Calculated properties

formula	symmetry	system	method	remark	result	observed
Sc2NO	R-3m	-	BEEF-vdW	-	product of resistivity and electron mean free path in the ab plane 10.18 10⁻¹⁶ Ω m²; ρλ figure of merit for c-axis transport 14.42 10⁻¹⁶ Ω m²	-
titanium molybdenum vanadium nitride (Ti2MoVN4)	P3m1, #156	-	GGA-PBEsol	without LO-TO splitting	top zone-centre optical mode 625 1/cm	-
intermetallic TiAgZnIn	P4mm, #99	-	GGA-PBEsol	-	C13 91.41 GPa; C33 139.7 GPa; C44 59.78 GPa; ħω_p (directional average) 4.141 eV; bare in-plane plasma frequency ω_p,ab 4.300 eV; Drude plasma energy ħω_p along the c axis 3.803 eV	-
Si5C	P3m1	+1.6% biaxial strain in the (0001) plane, other dimensions held	r2SCAN+rVV10	-	calculated E_gap 0.00 eV	-
Cd2SiGePAs3	P1	-	GGA-PBEsol	-	aggregate shear-wave velocity V_S 2.513 km/s; elastic-constant Debye temperature T_D 291.3 K	-
PtCu3	Cmmm	-	LDA	-	lowest Γ-point phonon frequency excluding acoustic modes (imaginary reported as negative) 81.65 1/cm	-
BiAsO4	I41/a, #88	biaxial ε_∥ = -0.5%, (110) plane	GGA-PBEsol	-	strain energy 0.389 meV atom⁻¹; mean in-plane stress (negative in compression) -0.984 GPa	-
intermetallic Ti2Ag3	C2/m, #12	-	GGA-PBEsol	-	near-E_F spin polarization 22.53 %; G_VRH 41.09 GPa; E_Hill 111.0 GPa; Poisson's ratio (Voigt–Reuss–Hill average) 0.350; longitudinal wave velocity of the polycrystalline aggregate 4.604 km/s; aggregate shear-wave velocity V_S 2.209 km/s	-
intermetallic Rh2AgIn	P4/mmm, #123	-	HSE	-	electronic density of states near the Fermi level (within about 0.2 eV) 0.531 states/eV per atom; average Fermi velocity 6.119 10⁵ m/s; G_VRH 52.37 GPa; E_Hill 141.2 GPa; C11 187.7 GPa; C12 147.3 GPa	-
GeSiC2	P-4m2, #115	biaxial ε_∥ = -1.2%, (001) plane	PET-OMAD-S (machine-learned potential)	-	mean phonon thermal conductivity κ_ph at a temperature of 300 K 215.7 W/m·K; basal-plane (⊥ c) lattice thermal conductivity at room temperature 230.1 W/m·K; c-axis component of the lattice thermal conductivity tensor at room temperature 186.8 W/m·K; mean κ_lat of the monoisotopic crystal at room temperature 360.0 W/m·K	-
CsInS2	R-3m	-	GGA-PBEsol	-	static dielectric constant κ 14.1	-
intermetallic MgHfIrRh	F-43m, #216	-	r²SCAN	-	crystal density 12.98 g/cm³; mean NN distance 2.745 Å; lattice constant a 6.340 Å; average of the 8 shortest interatomic distances from the Hf site 2.745 Å	-
LaTi5Al4	P4/mmm	-	r²SCAN	-	average volume per atom 17.9 Å³/atom	-
BaLa2Pt	R3m	-	r²SCAN	without LO-TO splitting	top zone-centre optical mode 122 1/cm	-
PbGaAlSe4	P4/nbm	-	optB88-vdW	-	average volume per atom 27.8 Å³/atom	-
SrMgZn2F8	Cmmm	+2.4% biaxial strain in the (001) plane	r²SCAN	-	lowest Γ-point phonon frequency excluding acoustic modes (imaginary reported as negative) 54.07 1/cm; mean electronic dielectric constant ε_∞ 2.176; isotropically averaged refractive index n(λ → ∞) 1.475	-
Sr3Al2As3P	C2, #5	+1.2% [100] uniaxial strain	PET-OMat-S (machine-learned potential)	-	average volume per atom 27.0 Å³/atom	-
La2C2P4ClF	Pm, #6	-	GGA-PBEsol	without LO-TO splitting	top zone-centre optical mode 1274 1/cm	-
intermetallic MgZr2Ta	Cmmm, #65	-	GGA-PBEsol	-	formation energy from the elements 0.06 eV/atom	-
strontium calcium oxide (SrCaO2)	P4/mmm, #123	-	RPA@r2SCAN	-	energy per atom referenced to the R-3m structure 24.17 meV atom⁻¹	-
YSc2InN4	Pmmm	+1.5% biaxial strain in the (010) plane	vdW-DF-cx	-	calculated minimum direct band gap 0.651 eV	-
magnesium carbide (MgC2)	P42/mnm, #136	-	r²SCAN	-	average volume per atom 12.7 Å³/atom	-
ceria (CeO2)	Fm-3m, #225	biaxial ε_∥ = +2%, (001) plane	r²SCAN	-	lowest Γ-point phonon frequency excluding acoustic modes (imaginary reported as negative) 246.0 1/cm; mean phonon thermal conductivity κ_ph at a temperature of 300 K 9.503 W/m·K; basal-plane (⊥ c) lattice thermal conductivity at room temperature 9.336 W/m·K; c-axis component of the lattice thermal conductivity tensor at room temperature 9.838 W/m·K; mean κ_lat of the monoisotopic crystal at room temperature 9.512 W/m·K	unstrained CeO2 (Fm-3m): thermal conductivity = 12.1 W/(m K) (ceramic, 99+% pure, density 7.0 g/cm3), thermal conductivity = 11.5 W/(m K) (ceramic, 311 K, bulk density 6.20 g/cm3, not fully dense), thermal conductivity = 12 W/(m K) (300 K, technical insulator ceramic, not fully dense)
orthorhombic tridymite (SiO2)	C2221, #20	biaxial ε_∥ = -1%, (001) plane	DD-RSH-CAM	-	calculated minimum direct band gap 11.04 eV	unstrained SiO2 (P42/mnm): optical gap = 8.75 eV (single crystal, 290 K, optical absorption threshold)
intermetallic V3CrW2	Amm2, #38	-	HSE	-	average volume per atom 13.6 Å³/atom	-
Mg2Cd2S3Se	P3m1, #156	-	HSE	-	calculated minimum direct band gap 2.346 eV	-
cesium osmium fluoride (CsOsF6)	R-3m, #166	-	vdW-DF-C09	-	net spin moment 0.38 μB/atom	-
lanthanum aluminum oxide (LaAlO3)	Imma, #74	-	GGA-PBEsol	-	formation energy from the elements -3.40 eV/atom	La2Al2O6 (R-3c): formation enthalpy = -3588 kJ/mol (298 K)
AgCNS	Pnnm	+1.5% biaxial strain in the (001) plane, other dimensions held	GGA-PBEsol	-	lowest Γ-point phonon frequency excluding acoustic modes (imaginary reported as negative) 18.83 1/cm	-
ZrSn2S2Se4	P3m1, #156	-	HSE12s	-	calculated E_gap 1.16 eV	-
lithium aluminum tin sulfide (LiAlSnS4)	I-4, #82	-	r²SCAN	without LO-TO splitting	top zone-centre optical mode 448 1/cm	-
intermetallic NiPtCu8	P4/m, #83	biaxial ε_∥ = +0.8%, (001) plane	PET-MAD-S 1.6 (machine-learned potential)	-	lowest Γ-point phonon frequency excluding acoustic modes (imaginary reported as negative) 107.0 1/cm	-